Simulation summary

We ran LDA on HfGeO4 (Cmmm) and found that its volume is 10.7 Å³ per atom. In the lab, HfGeO4 (I41/a) shows a volume of 10.34 Å³/atom (diffraction).
We ran GW (G0W0@HSE06) on Be4Zn2Se5Te (P3m1) ((0001) in-plane biaxial strain of +1%) and found that its calculated smallest direct gap is 3.477 eV.
When ordered HfSe1.75Te0.25 (P3m1) ((0001) in-plane biaxial strain of -4.5%) is calculated with r2SCAN+D3(BJ), the volume is 24.1 Å³ per atom.
We ran PBEsol on PtNi6Ge (P-6m2) (spin-paired calculation) and found that its volume is 11.3 Å³ per atom.
When Pb2SnZnS4 (Pm) (at p = 4 GPa) is calculated with PBEsol, the hole mass (harmonic mean over directions) is 0.414 m_e.
We ran PBEsol on Ru3Ag2Co7 (P3m1) and found that its volume is 12.3 Å³ per atom.
When CaMg2Ir (Cmcm) (-0.5% biaxial strain in the (001) plane) is calculated with r2SCAN, the volume is 21.9 Å³ per atom.
We ran r2SCAN on ordered YSe0.25S0.75 (Cmmm) and found that its density of states within about 0.2 eV of the Fermi level is 0.375 states/eV per atom.
When LaMn12 (I4/mmm) is calculated with PET-OMat-S (machine-learned potential), the volume is 12.8 Å³ per atom.
When Na2CdBr4 (Cmmm) is calculated with HSE06+BSE, the median energy of the optical transitions is 7.287 eV.
When TiWS3Se (R3m) is calculated with HSE06+D3(BJ), the formation energy is -1.12 eV per atom.
We ran PET-OMat-S (machine-learned potential) on NiGe2P3 (Cm) and found that its formation energy is -0.14 eV per atom.
When TiS (P-6m2) ((11-20) in-plane biaxial strain of +2.4%) is calculated with r2SCAN, the density of states within about 0.2 eV of the Fermi level is 0.152 states/eV per atom, the mean Fermi velocity is 2.399 10⁵ m/s, the energy relative to the unstrained cell is 16.04 meV/atom and the mean in-plane stress, positive in tension is 7.353 GPa.
We ran GW (G0W0@HSE06) on Ag3AuZn2O8 (P-1) (at the lattice parameters of Ag3AuCd2O8) and found that its calculated smallest direct gap is 2.725 eV.
We ran HISS on Hf2Zr4RuSn2 (Amm2) and found that its volume is 21.5 Å³ per atom.
We ran HSE06 on ZrTe (Fm-3m) and found that its volume is 24.7 Å³ per atom. Experiment gives ZrTe (P-6m2) a volume of 23.63 Å³/atom (diffraction).
We ran rev-vdW-DF2 on Bi2GeO5 (Cmc21) and found that its calculated band gap is 2.44 eV. As measured, Bi2GeO5 (orthorhombic, Cmc21) has an optical gap of 3.35 eV (powder, nanostructure, from absorption edge near 370 nm, nanosheet microflowers, UV-vis diffuse reflectance).
We ran r2SCAN on CoNi3Ag4 (R3m) and found that its net magnetic moment is 0.50 μB per atom.
We ran MS-PBEl on Ru4FeAl3 (P4/mmm) and found that its net magnetic moment is 0.00 μB per atom.
When MnB2GeO6 (R-3) (spins alternating (0001) planes) is calculated with r2SCAN, the largest spin moment on one atom is 4.468 μB and the energy relative to the ferromagnetic start is -1.04 meV per Mn atom.
When TaNb2Co8Al (R3m) (+1% strain along the [0001] axis, no transverse cell relaxation) is calculated with PBEsol, the density of states within about 0.4 eV of the Fermi level is 1.350 states/eV per atom, the spin polarisation near the Fermi level is -1.79 %, the largest spin moment on one atom is 0.049 μB, the energy relative to the unstrained cell is 1.447 meV/atom and the uniaxial stress, positive in tension is 4.079 GPa.
When FeRhPd (P4/nmm) is calculated with PBEsol, the lattice constant a is 2.683 Å, the lattice constant c is 11.04 Å, the density is 11.09 g/cm³ and the mean distance to the nearest neighbour is 2.589 Å.
We ran HSE06 on Co7Ga (I4/mmm) and found that its calculated band gap is 0.00 eV.
When In8AlGaP6As4 (C2) is calculated with HSE06, the calculated band gap is 1.13 eV.
When layered perovskite Ca3Ti2O7 is calculated with rigid-ion Morse (force field), the volume is 12.0 Å³ per atom.
We ran r2SCAN+D3(BJ) on trigonal Se (P3_121) (uniaxially strained by +3% along [11-20]) and found that its energy relative to the unstrained cell is 0.607 meV/atom and its uniaxial stress, positive in tension is 0.260 GPa.
When Hf10Ga6N (P-31m) is calculated with PBEsol, the formation energy is -0.71 eV per atom.
When In5GaP4Sb2 (Cm) ((001) in-plane biaxial strain of -0.8%) is calculated with PET-OMat-S (machine-learned potential), the volume is 28.3 Å³ per atom.
When Y2Pb (P4/nmm) is calculated with SCAN (remark: doubtful: it includes the strain energy of another functional's geometry), the formation energy is -0.68 eV per atom.
When SeS (P1) (at p = 6 GPa) is calculated with LDA (remark: doubtful), the mean electron effective mass is 0.78 electron masses.
When Sr2Ag2PSb (P-6m2) (at p = 1.5 GPa) is calculated with HSE06, the calculated band gap is 0.38 eV.
We ran PBEsol on infinite-layer SrCuO2 (P4/mmm) and found that its elastic constant C13 is 48.12 GPa, its elastic constant C33 is 175.2 GPa, its elastic constant C44 is 54.52 GPa, its Poisson's ratio (Hill average) is 0.257, its longitudinal speed of sound in a polycrystal is 6.104 km/s and its transverse speed of sound in a polycrystal is 3.489 km/s.